r2SCAN gives Si1 Sn3 Zr5 (space group No. 193) a volume of 21 Å³/atom.

r²SCAN+rVV10 gives Ba3 Hf1 O15 Ta4 (space group No. 127) a volume of 14 Å³/atom.

r2SCAN predicts that Cs3 H7 Sr2 (space group No. 139) has a volume of 25 Å³/atom.

r2SCAN predicts that NpTaO4 (space group P2/c) has a volume of 13 Å³/atom.

r2SCAN gives Pr2 Pt1 Zn1 (space group No. 11) a volume of 25 Å³/atom.

HSE06 gives Cr1 F4 Sr1 (space group No. 140) a volume of 15 Å³/atom. Measurements on it find a volume of 14.64 Å³/atom (diffraction).

r²SCAN+D4 predicts that Li2 O3 Te1 (space group No. 15) has a volume of 13 Å³/atom. In the lab, Li2 O3 Te1 (C2/m) shows a volume of 27.53 Å³/atom (diffraction).

r2SCAN gives B2 YIn (space group Pm-3m) a volume of 26 Å³/atom. As measured, it has a volume of 27.65 Å³/atom (diffraction).

PBEsol predicts that Zr2VAl3 (space group R-3m) has a volume of 17 Å³/atom.

r2SCAN gives Li2 O2 Pt1 (space group No. 71) a volume of 10 Å³/atom.

r²SCAN+rVV10 gives Cu6 Se8 V1 W1 (space group No. 216) a volume of 22 Å³/atom.

r²SCAN+U predicts that Co1 Na1 O6 Sm1 W1 (space group No. 4) has a volume of 12 Å³/atom.

r2SCAN predicts that Ga2 In1 Pd3 (space group No. 191) has a volume of 18 Å³/atom.

r2SCAN gives Ge8 Ni13 Zn1 (space group No. 152) a volume of 12 Å³/atom.

r2SCAN predicts that Ba2 Pd1 Sr1 (space group No. 71) has a volume of 49 Å³/atom.

r2SCAN predicts that C8 Sc15 V1 (space group No. 156) has a volume of 18 Å³/atom.